DFT results

| formula | symmetry | system | theory | remark | result | expt. |
|---|---|---|---|---|---|---|
| Mo4 Nb1 | P-1 | - | r2SCAN+SOC | - | N(E) within ~0.4 eV of EF 0.493 states/eV per atom | - |
| Li2 Mg1 Se4 Si1 | I-4 | - | HSE06 | - | calculated Eg (direct) 3.889 eV | - |
| AgCu2PSe4 | I-42m | - | PBEsol | - | mean atomic volume 21.2 Å³ per atom | - |
| In1 N1 O2 Zn2 | Cmc2_1 | - | LDA | - | mean atomic volume 12.6 Å³ per atom | - |
| ordered InP0.8Sb0.2 | I-4m2 | - | PBEsol | - | mean atomic volume 27.1 Å³ per atom | - |
| As2 Ba4 Br1 H1 | R-3m | -1.5% biaxial strain in the (0001) plane | HSE06 | - | softest optical mode frequency at q = 0 (negative if unstable) 27.43 cm⁻¹ | - |
| F6 Fe1 La1 | Fm-3m | - | HSE06 | - | E_form -3.48 eV per atom | - |
| Rh | R-3m | - | GFN1-xTB (tight binding) | - | mean atomic volume 14.3 Å³ per atom | Rh (Fm-3m): volume = 13.75 Å³/atom (diffraction) |
| ordered Ga0.4Al0.6Sb | Imm2 | - | LDA | - | mean atomic volume 28.1 Å³ per atom | - |
| Ge3 Pb2 | R-3m | - | PET-MAD-S 1.6 (machine-learned potential) | doubtful: it relaxed to a cell whose proportions differ from the given one's by over 8% | G_VRH 12.03 GPa; isotropic Young's modulus in the Voigt–Reuss–Hill (VRH) scheme 32.97 GPa; elastic constant C11 57.01 GPa; elastic constant C12 24.20 GPa; elastic constant C13 42.88 GPa; elastic constant C33 63.15 GPa | - |
| Li1 O3 Ta1 | Pm-3m | - | r2SCAN | - | mean atomic volume 12.1 Å³ per atom | Li1 O3 Ta1 (R3c): volume = 10.56 Å³/atom (diffraction) |
| Ru2 W1 Zn1 | Fm-3m | at 10 GPa | vdW-DF3-opt1 | - | softest optical mode frequency at q = 0 (negative if unstable) 150.4 cm⁻¹ | - |